Computed values

With r2SCAN+rVV10, we obtain for cubic double perovskite BYNO a formation energy of -3.46 eV/atom. Calculations on Mg2SnS4 (I-4) with r²SCAN yield a formation energy of -1.10 eV/atom. With HSE06+D3, we obtain for PTeI (R3m) a formation energy of 0.08 eV/atom. With r2SCAN+rVV10, we obtain for SrCa$_{2}$I$_{6}$ (P-31m, #162) a formation energy of -1.85 eV/atom. With r²SCAN, we obtain for CaLaIn$_{2}$ (I4/mmm, #139) a formation energy of -0.61 eV/atom. With r2SCAN+rVV10, we obtain for KHBr$_{2}$ (P4/mbm, #127) a formation energy of -1.13 eV/atom. With r²SCAN, we obtain for Hf$_{4}$Al$_{3}$ (P6/mmm, #191) a formation energy of -0.45 eV/atom. Calculations on TlCuThSe$_{3}$ (Cmcm, #63) with r2SCAN+rVV10 yield a formation energy of -1.22 eV/atom. With r²SCAN, we obtain for LuCuS$_{2}$ (P3m1, #156) a formation energy of -1.56 eV/atom. Calculations on titanium azide trichloride (Cm, #8) with r2SCAN+rVV10 yield a formation energy of -0.85 eV/atom. Calculations on Lu3GaZr2F20 (Pmn21) with r²SCAN yield a formation energy of -3.98 eV/atom. Calculations on lithium phosphate monobasic (Cc, #9) with r²SCAN yield a formation energy of -1.94 eV/atom. Experimentally, LiH2PO4 (Pna21) has a formation enthalpy of -1586.6 kJ/mol (298 K). With GGA-PBEsol, we obtain for Hf6PbBi (Pm-3) a formation energy of -0.07 eV/atom. With r²SCAN, we obtain for LiMn2Ni2P12 (P21/m) a formation energy of -0.38 eV/atom. Calculations on strontium hexafluorogermanate (R-3, #148) with r²SCAN yield a formation energy of -3.33 eV/atom. With r2SCAN+rVV10, we obtain for Ti$_{7}$C$_{4}$O$_{4}$ (P3m1, #156) a formation energy of -1.95 eV/atom. Calculations on TaH2 (Fm-3m) with r²SCAN yield a formation energy of -0.11 eV/atom. With r²SCAN, we obtain for mercury indium sulfide (I-4, #82) a formation energy of -0.60 eV/atom. Calculations on LiCuO (P6$_{3}$/mmc, #194) with r²SCAN yield a formation energy of -1.17 eV/atom. When LiCuO (I4/mmm) is measured, the formation enthalpy is -391.1 kJ/mol (powder, 298 K, HCl solution calorimetry at room temperature). Calculations on BaAu$_{4}$ (I4/mmm, #139) with r²SCAN yield a formation energy of -0.52 eV/atom. With r²SCAN, we obtain for SrU$_{2}$O$_{7}$ (R-3m, #166) a formation energy of -3.33 eV/atom. With r²SCAN, we obtain for La$_{2}$SnSbTe$_{2}$ (P-4m2, #115) a formation energy of -1.37 eV/atom. Calculations on K6YBi3 (Imm2) with r2SCAN+rVV10 yield a formation energy of -0.45 eV/atom. With r2SCAN+rVV10, we obtain for Sr$_{3}$Al$_{2}$As$_{4}$ (C2/c, #15) a formation energy of -1.17 eV/atom. Calculations on Li$_{7}$Ba$_{3}$Au$_{2}$ (P-3m1, #164) with r²SCAN yield a formation energy of -0.26 eV/atom. Calculations on molybdenum diphosphide (I4/mcm, #140) with r²SCAN yield a formation energy of -0.28 eV/atom. Calculations on Sr$_{3}$BiCuSnTe$_{6}$ (P6$_{3}$, #173) with r²SCAN yield a formation energy of -0.98 eV/atom. Calculations on Pa3Pt2Cd4 (P-62m) with r²SCAN yield a formation energy of -0.40 eV/atom. With r²SCAN, we obtain for Rb$_{2}$K$_{2}$BeAs$_{2}$ (R-3m, #166) a formation energy of -0.55 eV/atom. With r2SCAN+rVV10, we obtain for SrCa$_{2}$H$_{6}$ (P-3m1, #164) a formation energy of -0.65 eV/atom. With r2SCAN+rVV10, we obtain for InTa$_{2}$S$_{4}$ (R-3m, #166) a formation energy of -1.10 eV/atom. Calculations on Ca$_{3}$CdAl$_{6}$O$_{12}$ (R3m, #160) with r²SCAN yield a formation energy of -3.04 eV/atom.